DFT results

KBa2BiO (P4/mmm, No. 123)
functional: HSE06
theoretical largest energy gap near the Fermi level: 0.727 eV
theoretical E_gap (HOMO-LUMO): 0.727 eV

beta-Y2Si2O7 (C2/m), Bi substituting for Y, 1 in 6
functional: MN15
theoretical largest energy gap near the Fermi level: 6.936 eV
theoretical E_gap (HOMO-LUMO): 6.936 eV

KBaSb (P63/mmc, No. 194)
functional: HSE06
theoretical largest energy gap near the Fermi level: 0.833 eV
theoretical E_gap (HOMO-LUMO): 0.833 eV

ScIn6GaN8 (Pm, No. 6)
functional: HSE06
theoretical largest energy gap near the Fermi level: 1.313 eV
theoretical E_gap (HOMO-LUMO): 1.313 eV

Cd2ZnS3 (Pmn21)
functional: HSE06
theoretical largest energy gap near the Fermi level: 2.164 eV
theoretical E_gap (HOMO-LUMO): 2.164 eV

CdZn3Se4 (Amm2, No. 38), Te_Se (next to 2 Cd and 2 Zn), site fraction 1/16
functional: HSE06
theoretical largest energy gap near the Fermi level: 1.791 eV
theoretical E_gap (HOMO-LUMO): 1.791 eV
measured: CdZn3Se4 (alloy, F-43m): band gap 2.46 eV (film, 15 K, photoluminescence)

MnIn2HfO6 (R3, No. 146), V_In⁰ (site 2 of 2), 40-atom simulation cell
functional: HSE06
remark: doubtful
theoretical largest energy gap near the Fermi level: 1.947 eV

CdGa2Se2Te2 (C2, No. 5), Bi_Te, site fraction 1/10
functional: revM11
theoretical largest energy gap near the Fermi level: 5.286 eV
theoretical E_gap (HOMO-LUMO): 5.286 eV
total magnetization of the cell: 1 μB
largest local magnetic moment (spin contribution): 0.382 μB

Ga2Al5N7 (C2/m, No. 12), C_N (next to 4 Al and 2 Ga), site fraction 1/21
functional: DD-r2SCANH
theoretical largest energy gap near the Fermi level: 3.041 eV
theoretical E_gap (HOMO-LUMO): 1.328 eV
total magnetization of the cell: 1 μB
largest local magnetic moment (spin contribution): 0.290 μB

InSb2O4Br (P4/mmm), neutral Br vacancy, 32-atom cell
functional: HSE06
theoretical largest energy gap near the Fermi level: 1.466 eV
theoretical E_gap (HOMO-LUMO): 0.000 eV

H6AlO4I (C2/c, No. 15), Hg_Al, site fraction 1/4
functional: PBEsol
theoretical largest energy gap near the Fermi level: 3.308 eV
theoretical E_gap (HOMO-LUMO): 0.210 eV

W3MoS5Te3 (Pm), neutral S vacancy (site 5 of 5), 24-atom cell
functional: PBE0-1/3
theoretical largest energy gap near the Fermi level: 1.058 eV
theoretical E_gap (HOMO-LUMO): 1.058 eV
total magnetization of the cell: 0.000 μB
largest local magnetic moment (spin contribution): 0.093 μB